Simulation summary

compound; symmetry; system; theory; remark; result; observed
TaNi16Mg15Cu3Li3O38; No. 146; -; r²SCAN+U; -; "shear modulus 91 GPa; Young's modulus E 232 GPa"; -
Ta2OF4; No. 229; -; a learned potential, on a structure that the potential relaxed and DFT didn't; -; "volume of the MLFF-optimized structure without DFT optimization 12.29 A^3/atom; MLFF formation energy E_form of the MLFF-optimised structure without DFT re-optimisation -2.648 eV/atom; machine-learned force field energy above the hull of competing phases (MLFF-optimised geometry, not optimised by DFT) 292 meV atom⁻¹"; -
AlIrSi; No. 41; -; DD-r²SCANH with spin-orbit coupling; -; calculated Eg 0.96 eV; -
InSb2S4Cl; No. 12; -; r²SCAN+rVV10; -; "shear modulus 8 GPa; Young's modulus E 22 GPa"; -
MnAlSi; Fdd2; gap: HSE06, wavelength: 365, period: 100, width: 30, height: 100; r²SCAN+rVV10 with the gap of HSE06, with independent particles; -; "film refractive index at 365 nm 4.04; k_film(365 nm) 2.43"; -
ScTlSe2; No. 166; carriers: electrons; PBEsol, with HSE06's band energies; -; m*_DOS (electrons, HSE06 bands) 1.92 m₀; -
3R-moly disulfide; -; gap: own, wavelength: 365, period: 100, width: 30, height: 150; Meep, on r²SCAN with the gap of VASP's vdW-DF-cx; -; "extinction ratio of the wire grid at 365 nm 31.1 dB; pass-axis transmittance of the wire grid at 365 nm 65 %"; -
AlAg3Te3; No. 4; -; r²SCAN+rVV10; -; formation enthalpy -0.20 eV/atom; -
RaLa2Al2O7; I4/mmm; temperature: 300, mass of: Ra, mass: 87.6; Boltzmann equation in r²SCAN, with Ra's mass set to 87.6; -; "relative coherence contribution to the lattice thermal conductivity at 300 K (BTE, r2SCAN, one element's mass changed) 9.76 %; 4-phonon to total scattering rate ratio τ_4ph⁻¹/τ_tot⁻¹ for heat-carrying modes with one element's mass rescaled (phonon BTE, r2SCAN, 300 K) 13.3 %; Λ50 at 300 K (phonon BTE, r2SCAN, mass of one element changed) 52.0 nm; κL along a at 300 K (BTE, r2SCAN, one element's mass modified) 5.69 W/m-K; κl,b (300 K, BTE, r2SCAN, mass substitution on one element) 5.69 W/m-K; c-axis lattice thermal conductivity at 300 K from the Boltzmann transport equation in r2SCAN with the atomic mass of one element altered 5.14 W/m-K"; -
MnNiMgF6; No. 14; -; r²SCAN+U; without scattering by spins; "a-axis lattice thermal conductivity κ_lat at 300 K (r2SCAN+U, phonon BTE) 5.96 W/m-K; b-axis κL at 300 K from the phonon BTE with r2SCAN+U 4.38 W/m-K; lattice thermal conductivity along the c axis at 300 K (BTE, r2SCAN+U) 5.73 W/m-K; largest eigenvalue of κ_lat (r2SCAN+U, phonon BTE, T = 300 K) 5.98 W/m-K; r2SCAN+U BTE mean phonon thermal conductivity at 300 K neglecting phonon-isotope scattering 5.37 W/m-K"; -
In2Zn2Pd5; No. 164; (01-12) face; r2SCAN; -; specific surface energy 1.10 J m-2; -
LiNbO2; P63/mmc; -; r2SCAN; -; εs 14.8; -
K5Se3; No. 87; -; r²SCAN+rVV10; -; "D_calc 2.92 g cm⁻³; E_compound − E_competing phases -11 meV atom⁻¹; cohesive energy of the solid 2.85 eV/atom"; -
Ba2Te; No. 62; -; r2SCAN; -; "D_calc 4.06 g cm⁻³; cohesive energy of the solid 3.42 eV/atom; density of states at the Fermi level 0.23 per eV per atom"; -
tantalum diboride; No. 166; -; PBEsol; -; cell volume per atom 9.2 A^3/atom; TaB2 (P6/mmm): volume = 8.81 Å³/atom (diffraction)
Ga2Al3O8; C2/m; (20-1) surface; r2SCAN; -; specific surface energy 1.08 J m-2; -